Computed values

PET-MAD-S 1.6 (machine-learned potential) predicts that TiMoP in Pmn21 (+1.2% biaxial strain in the (001) plane) has an atomic volume of 14.5 Å³ per atom. GGA-PBEsol predicts that elpasolite cesium silver antimony chloride (+2% biaxial strain in the (110) plane) has a conduction-band effective mass of 0.35 m₀. r²SCAN gives GeAlAsSe in P4/mmm, no. 123 a computed energy gap of 0.00 eV. rigid-ion Morse (force field) gives BaSrZrSnO₆ in P4/nmm, no. 129 an incompressibility of 168 GPa. MACE-MPA-0 (machine-learned potential) gives BVSi₂ in R3m, no. 160 an enthalpy of formation of 0.02 eV/atom. GGA-PBE gives Cd₆Te₅Se in P31m, no. 157 (+2.4% biaxial strain in the (0001) plane) a computed energy gap of 0.44 eV. GW (G0W0 from PBEsol) predicts that ScGaS3 in P3m1 (at 1.5 GPa) has a computed energy gap of 2.50 eV. GGA-PBEsol predicts that TiPtCo₂Si₄ in Pm, no. 6 has a mass density of 7.302 g/cc, an average nearest-neighbour interatomic distance of 2.331 angstrom, a lattice parameter a of 5.254 angstrom, a b-axis lattice constant of 3.573 angstrom, a lattice parameter c of 5.733 angstrom and a conventional-cell β of 90.78 °. GGA-PBE predicts that PdPtGeSi in Pm, no. 6 has a DOS near EF (about ±0.2 eV) of 0.263 states/eV per atom. r²SCAN predicts that rhombohedral indium oxide (remark: without LO-TO splitting) has a highest Γ-point phonon frequency of 611 cm^-1. As measured, In2O3 (R-3c) has a highest zone-centre phonon of 590.3 cm⁻¹ (powder, room-temperature Raman scattering). r²SCAN+D3(BJ) gives BaLuO₂I in Cmcm, no. 63 a conduction-band effective mass of 0.40 m₀. PET-OMAD-S+D3(BJ) (machine-learned potential) gives ordered InSe₀.₇₅S₀.₂₅ in P-3m1, no. 164 (P-3m1 order with 17% unlike pairs) an incompressibility of 36 GPa. AM05 predicts that Hg₄Sb in R-3m, no. 166 (at 4.5 GPa) has a DOS near EF (about ±0.2 eV) of 0.360 states/eV per atom. r²SCAN+rVV10 gives Tl₄TiSnF₁₂ in P-3m1, no. 164 a computed energy gap of 3.99 eV. GGA-PBEsol gives Fe₅Ni₃ in C222, no. 21 (+1% biaxial strain in the (001) plane) a total magnetic moment per atom of 1.82 Bohr magnetons per atom. In experiments on unstrained Fe0.625Ni0.375 (alloy), the saturation moment per atom is 1.914 μB (2 K, mean moment, mainly fcc). r²SCAN gives B₄N₃P in Cm, no. 8 (+1.2% shear strain between [010] and [100]) a conduction-band effective mass of 0.43 m₀. GGA-PBE gives HfNbSiGeO₈ in I-4m2, no. 119 (remark: doubtful: it includes the strain energy of another functional's geometry) an enthalpy of formation of -2.51 eV/atom. rSCAN gives SrPbTi2O6 in Pmm2 (on the lattice of SrPbZr2O6) a computed energy gap of 2.11 eV. Experimentally, Pb0.5Sr0.5TiO3 (alloy) has an optical gap of 3.55 eV (film). GGA-PBEsol predicts that barium titanate (BaTiO₃) in Pm-3m, no. 221 (on the lattice of SrTiO3) has an average nearest-neighbour interatomic distance of 2.109 angstrom and a mean bond length between the Ba site and its 12 nearest neighbours of 2.755 angstrom. vdW-DF-cx gives AlPNAs in P-6m2 an atomic volume of 16.8 Å³ per atom. rev-vdW-DF2 gives CrSSe in P3m1, no. 156 (-4.5% biaxial strain in the (0001) plane) a lattice parameter a of 3.229 angstrom, a lattice parameter c of 5.872 angstrom, a mass density of 5.104 g/cc, an average nearest-neighbour interatomic distance of 2.352 angstrom, a smallest first-neighbour distance of selenium of 2.486 angstrom and a first-shell Se bond distance (max.) of 2.486 angstrom. PET-MAD-S 1.6 (machine-learned potential) gives TaVS₅ in Pm, no. 6 an atomic volume of 20.9 Å³ per atom. HSE predicts that SnNb2S6 in P-3m1 has a computed energy gap of 0.00 eV. GGA-PBEsol gives SrCaHfZrO₆ in F-43m, no. 216 an enthalpy of formation of -3.35 eV/atom. WC gives Cu₄Ag₂GaSn in Amm2, no. 38 (+2% biaxial strain in the (010) plane) a DOS near EF (about ±0.2 eV) of 0.271 states/eV per atom. GW (G0W0 from PBE) predicts that TaNbO5 in Pm (-2.25% uniaxial strain along [100]) has a computed energy gap of 2.93 eV. GGA-PBEsol predicts that ordered Sn₀.₇₅Si₀.₂₅O₂ in R-3, no. 148 has a lattice parameter a of 6.907 angstrom, a lattice parameter c of 8.818 angstrom, a mass density of 7.003 g/cc, an average nearest-neighbour interatomic distance of 1.905 angstrom, a smallest first-neighbour distance of silicon of 1.833 angstrom and a first-shell Si bond distance (max.) of 1.833 angstrom. r²SCAN predicts that SrCaHf₂O₆ in P4/mmm, no. 123 has an enthalpy of formation of -3.55 eV/atom. LDA gives GeBi₂Se₄ in R-3m, no. 166 a computed energy gap of 0.00 eV. PET-OMat-S (machine-learned potential) gives P₂MnFeO₆ in R3m, no. 160 (remark: without LO-TO splitting) a highest Γ-point phonon frequency of 976 cm^-1. GGA-PBEsol gives GeSi₆ in R3m, no. 160 (+1% biaxial strain in the (0001) plane) a lattice parameter a of 3.905 angstrom, a lattice parameter c of 65.93 angstrom, a mass density of 2.760 g/cc, an average nearest-neighbour interatomic distance of 2.363 angstrom, a smallest first-neighbour distance of germanium of 2.394 angstrom and a first-shell Ge bond distance (max.) of 2.403 angstrom. HSE gives phosphorus triiodide (PI₃) in R-3, no. 148 (at 2 GPa) a computed Eg (direct) of 2.681 eV.